Computed values

AMSET without the carriers' screening of phonons (r2SCAN's bands fitted to HSE06's, with spin-orbit coupling) run on Cu₂BaSiTe₄ in Cc, temperature: 600, bands: hse06, carriers: holes, doping: 19 finished: AMSET-calculated hole mobility μh at 600 K = 24 cm²/Vs, μh (AMSET, 600 K, second-best axis) = 21 cm²/Vs, fraction of hole scattering due to polar phonons in the pure crystal at 600 K = 97 %, polar optical phonon scattering rate of holes in the pure crystal at 600 K = 109.2 per ps, hole mobility at p = 10¹⁹ cm⁻³ and 600 K (AMSET) = 20 cm²/Vs, p-type conductivity at p = 10¹⁹ cm⁻³ and 600 K (AMSET) = 32 S/cm
r2SCAN, from the elastic constants run on SnZrO₄ in Pmmm finished: vL (polycrystal) = 7.47 km s⁻¹, vt (polycrystal) = 4.01 km s⁻¹, elastic Debye temperature = 560 K
r2SCAN run on lithium chloride (LiCl) in F4̄3m finished: shear modulus = 9 GPa, modulus of elasticity = 25 GPa; vs expt.: LiCl (NaCl structure, Fm-3m): Young's modulus 47.97 GPa (polycrystal, 298 K, Voigt-Reuss-Hill average of single-crystal constants, from single-crystal elastic constants); LiCl (rock salt, Fm-3m): shear modulus 19.23 GPa (295 K, Hill average of single-crystal constants, ultrasonic pulse)
r2SCAN run on γ-lanthanum metaborate finished: shear modulus = 111 GPa, modulus of elasticity = 270 GPa
the static χ⁽²⁾, static, by perturbation theory run on CsSbS2 in C2/c finished: max. static d_eff (all polarizations parallel) = 0.00 pm/V, powder-averaged static SHG coefficient = 0.00 pm/V
linear response in r2SCAN run on Tc₂SrGe₂ in Imma finished: total EPC strength = 0.49
r2SCANh run on Al₃GaLiP₃Se₂ in Cmc2₁ finished: calculated smallest valence-to-conduction band separation at the same k-point = 2.83 eV, calculated Eg^SOC = 2.80 eV, mass per unit volume = 3.17 g/cc, energy above the convex hull of competing phases = 23 meV/atom
r2SCAN run on Pt₅P₅HS₅Cl₂ in Pc finished: bulk modulus B = 35 GPa
r2SCAN run on V₅TaSi₂ in P4̄m2 finished: bulk modulus B = 202 GPa
r2SCAN run on Zr6N5 in C2/m, spin-orbit: if heavy finished: α²F-weighted log-average phonon energy from r2SCAN, including any correction for SOC = 28.7 meV, intrinsic London penetration depth from r²SCAN, with any correction for spin-orbit coupling = 60 nm, r2SCAN superconducting coherence length in the clean limit, including any spin-orbit correction = 74 nm, spread of the SC gap Δ(k) over the FS (r2SCAN, incl. any SOC correction) = 69 %, electron–phonon coupling constant times mean square phonon energy (r2SCAN, including any spin–orbit correction) = 914 meV²
r2SCAN+U run on MnCdBi₂O₆ in R3, (011̄2)-oriented surface finished: surface energy σ = 0.61 J/m2
HSE06 run on zirconium germanate (ZrGeO₄) in I4₁/a finished: atomic volume = 10.4 Å^3/atom; vs expt.: volume 10.41 Å³/atom (diffraction)